Within Boltzmann transport at a constant relaxation time (r2SCAN's bands fitted to HSE06's, with spin-orbit coupling), K2NaCu3As2 (R-3m) (temperature: 600, bands: hse06, doping: 20) is found to have a p-type Seebeck coefficient S (CRTA, p = 10²⁰ cm⁻³, T = 600 K) of 394 μV K⁻¹, a transport effective mass of holes for p = 10²⁰ cm⁻³ at 600 K of 1.75 m_0, a complexity factor (p-type, 10²⁰ carriers/cm³, 600 K) of 4.8, a (S²σ)_max for hole doping (CRTA, τ = 10 fs, T = 600 K) of 60.2 μW/(cm K²), a maximum p-type power factor along the best axis at 600 K (τ = 10 fs) of 95.2 μW/(cm K²) and a peak σS² along the most favourable axis relative to σS² along the least favourable axis at equal p-type doping (600 K) of 2.2. Within r2SCAN, NaPt$_{3}$B (#191) is found to have a volume per atom of 14.8 Å3/atom. In the lab, it shows a volume of 14.67 Å³/atom (diffraction). Within r2SCAN+rVV10, CsK$_{2}$As$_{7}$P$_{4}$ (#14) is found to have a formation energy of -0.33 eV atom⁻¹. Ca$_{3}$SbN (#194) was studied in r2SCAN, where its heavier-carrier mean m* equals 0.46 m_0. Within vdW-DF3-opt2, Ta2Se3S3 (P21/m) (no spin) is found to have a formation energy of -0.78 eV atom⁻¹. Within optB86b-vdW, LiO2 (I4/mmm) is found to have a largest site-resolved magnetic moment of 0.28 μ_B, a J$_{s}$ of 0.00 T and an energy of the lowest non-ferromagnetic order relative to the ferromagnetic state of -9 meV per magnetic atom. Within HSE06, Ca$_{3}$O(OH)$_{4}$ (#166) is found to have a calculated min. direct gap of 5.73 eV. Within AMSET in r2SCAN with spin-orbit coupling, ZrGeTe$_{3}$Se (#11) (temperature: 300, carriers: holes, doping: 18) is found to have an AMSET-calculated thermoelectric power at a hole density of 10¹⁸ cm⁻³ and 300 K of 414 μV K⁻¹. NaSnS (#164) was studied in r2SCAN+rVV10, where its volume per atom equals 28.9 Å3/atom. Na2CuSbCl6 (R3) was studied in r2SCAN+rVV10, where its largest squared coupling factor of the longitudinal thickness mode equals 4.1 %, its piezoelectric charge coefficient d$_{33}$ along the direction of its maximum equals 16.3 pC/N, its maximum longitudinal piezoelectric constant e$_{33}$ equals 0.27 C/m², its piezoelectric voltage coefficient g$_{33}$ along the direction of its maximum equals 230.0 mV m/N, its hydrostatic charge constant (d$_{h}$) equals 6.9 pC/N and its maximum shear-mode piezoelectric charge coefficient equals 20.2 pC/N. PaAu$_{2}$Al$_{2}$ (#139) was studied in PBEsol, where its calculated electronic band gap equals 0.00 eV. Within vdW-DF3-opt2, AuPO$_{4}$ (#15) is found to have a calculated electronic band gap of 1.84 eV.